compound, space group, system, experiment, method, remark, result
wurtzite lithium chloride, -, -, "LiCl (Fm-3m): highest zone-centre phonon = 201 cm⁻¹ (film, far-infrared transmission)", GGA-PBE, without LO-TO splitting, highest zone-center phonon frequency 357 cm-1
PdAs, Cmc21, -, -, GGA-PBEsol, -, density of states within about 0.4 eV of the Fermi level 0.418 states/eV per atom
GaInPAs, P3m1, "-3% [0001] uniaxial strain, lateral dimensions fixed", -, HSE06@PBE, -, calculated smallest direct gap 0.872 eV
ordered Sn0.25Ge0.75, R3m, -2% uniaxial strain parallel to [0001], -, GGA-PBEsol, -, mean transverse strain 0.418 %
Mn2FeP2O8, P21/c, -, -, PBE+U, -, formation energy -2.47 eV/atom
SnMg6O7, R-3m, -, -, MACE-MPA-0 (machine-learned potential), -, formation energy -2.52 eV/atom
zirconium(IV) chloride (ZrCl4), P2/c, -, -, PBE+D3(BJ), without LO-TO splitting, highest zone-center phonon frequency 396 cm-1
Zn2Si2C3, R3m, -, -, GGA-PBE, -, volume 11.5 Å³/atom
thallium tetrafluoroaluminate (TlAlF4), P4/mmm, -1.5% uniaxial strain parallel to [001], unstrained TlAlF4 (P4/mmm): volume = 14.23 Å³/atom (diffraction), RPBE, -, volume 15.4 Å³/atom
hydrogen chloride (HCl), I4mm, under 3 GPa, HCl (Cmc21) at ambient pressure: volume = 19.77 Å³/atom (diffraction), r2SCAN+D3(BJ), doubtful, volume 15.3 Å³/atom
Cd4SSe2Te, Cm, -, -, r²SCAN, -, mean distance from the Cd site to its 4 nearest neighbours 2.678 Å
HfAl2BaO6, P4/mmm, -, -, MACE-MPA-0 (machine-learned potential), without LO-TO splitting, highest zone-center phonon frequency 842 cm-1
MoSeTe, R3m, -, -, PET-OMat-S+D3(BJ) (machine-learned potential), without LO-TO splitting, highest zone-center phonon frequency 321 cm-1
AlAg2Li, P4/mmm, "biaxial ε∥ = +1.5%, (001) plane", unstrained AlAg2Li (Fm-3m): volume = 15.74 Å³/atom (diffraction), BLYP, -, volume 17.4 Å³/atom
GeSi2, Cm, -0.75% uniaxial strain parallel to [001], -, GGA-PBE, -, calculated band gap 0.40 eV
InGaAlP3, P3m1, -, -, mBJ, -, mean electron effective mass 0.20 m_e
barium aluminum tantalate (Ba2AlTaO6), P4/mmm, -, -, GGA-PBE, -, volume 13.3 Å³/atom
hexagonal chromium disilicide, -, under 1.5 GPa, "CrSi2 (C40, P6222) at ambient pressure: density = 5 g/cm³ (pycnometry); CrSi2 (hexagonal CrSi2 type, P6222) at ambient pressure: a = 4.424 Å", GGA-PBE, -, lattice constant a 4.393 Å; lattice constant c 6.346 Å; density 5.080 g/cm³; mean distance to the nearest neighbour 2.466 Å; shortest distance from Cr to its first shell of neighbours 2.467 Å; longest distance from Cr to its first shell of neighbours 2.540 Å
PbSiGe2, P3m1, -1.6% uniaxial strain parallel to [1-100], -, GGA-PBEsol, -, volume 25.8 Å³/atom
hafnium disulphide (HfS2), -, "isolated sheet, +2% uniaxial strain along the shortest lattice vector", -, GGA-PBEsol, -, "energy relative to the unstrained cell 3.508 meV/atom; uniaxial stress, positive in tension 1.545 N/m"
PtIrGeSi, P21/m, -1.5% uniaxial strain parallel to [010], -, MACE-MPA-0 (machine-learned potential), -, "energy relative to the unstrained cell 1.396 meV/atom; uniaxial stress, positive in tension -1.937 GPa"
Cd2SSe, P3m1, -1.5% biaxial strain in the (0001) plane, -, MACE-MPA-0 (machine-learned potential), -, lowest optical phonon at the zone centre (negative if imaginary) 36.20 cm⁻¹
Al3GaO6, R3, -, -, GGA-PBEsol, -, formation energy -2.80 eV/atom
ordered InSe0.5S0.5, R3m, -, -, PBE+D3(BJ), -, elastic constant C13 13.27 GPa; elastic constant C33 35.29 GPa; elastic constant C44 10.88 GPa